DFT results

Q: What does SevenNet-l3i5+D3(BJ) (machine-learned potential) give for α-Bi2Mg3 (P-3m1, #164)?
A: The elastic modulus C44 is 13.29 GPa, the polycrystalline Poisson's ratio ν (Hill average) is 0.401, the polycrystalline P-wave velocity is 3.172 km/s, the S-wave velocity of the polycrystalline material is 1.289 km/s and the θ_D^el is 143.9 K.
In the lab, it shows a longitudinal speed of sound of 3.12 km/s (polycrystal, resonant ultrasound spectroscopy), a transverse speed of sound of 1.522 km/s (polycrystal, resonant ultrasound spectroscopy) and a Debye temperature of 175 K (single crystal, calorimetric, T^3 term of low-temperature heat capacity).